DFT results

cubic Hg3MgO4 [P-43m] by HSE => atomic volume 16.0 Å3/atom
cubic V4NbTi [F-43m] by vdW-DF3-opt2 => atomic volume 14.7 Å3/atom
Ta5V3W2Ru2 [I4mm] by r²SCAN => atomic volume 15.7 Å3/atom
rhombohedral NiBaBr6 [R-3m] by LDA => atomic volume 25.9 Å3/atom
orthorhombic AlRuMo2 [Immm] by MS2 => atomic volume 14.5 Å3/atom
Ag3Tl2BiO6 [C2/m] by PBE0-1/3+SOC => atomic volume 16.7 Å3/atom
B2 RuV by PET-OMat-S (machine-learned potential) => atomic volume 13.6 Å3/atom; vs measured: volume = 13.50 Å³/atom (diffraction)
tetragonal Cr2Zr2Sc4ON [I4/mmm] by r²SCAN (remark: doubtful) => atomic volume 17.5 Å3/atom